First-principles data

With DFT (PBE), we obtain for B4 zinc oxide (under uniaxial strain of -0.5% in the [11-20] direction) an atomic volume of 12 Å3/atom. In experiments on unstrained ZnO (P63mc), the volume is 11.80 Å³/atom (diffraction).